DFT results

Formula & Symmetry & Case & Theory & Atomic volume [Å3/atom] & experimental value \\
\hline
CO$_{2}$ & P4$_{2}$/mnm, No. 136 & P = 2 GPa & LDA & 11.0 & CO2 (Pa-3) at ambient pressure: volume = 14.82 Å³/atom (150 K, diffraction) \\
ordered PbZnS$_{0.5}$Te$_{1.5}$ & R3m, No. 160 & - & PET-OMAD-S (machine-learned potential) & 32.3 & - \\
RuCuAl2 & P4/mmm & - & BEEF-vdW & 13.6 & - \\
Sn5S2SeTe2 & C2/m & - & GGA-PBEsol & 27.0 & - \\
WO$_{3}$ & Pm$\bar{3}$m, No. 221 & - & GGA-PBEsol & 13.7 & WO3 (P21/c): volume = 13.24 Å³/atom (diffraction) \\
NiZr$_{2}$GeSi & C2/m, No. 12 & - & r²SCAN & 16.4 & - \\
TiPbBa$_{2}$O$_{6}$ & Fm$\bar{3}$m, No. 225 & ε$_{biax}$ = +2% in the (001) plane & vdW-DF-C09 & 14.6 & - \\
ordered Cd$_{0.6}$Hg$_{0.4}$S$_{0.8}$Se$_{0.2}$ & Imm2, No. 44 & - & PET-MAD-S 1.6 (machine-learned potential) & 21.2 & - \\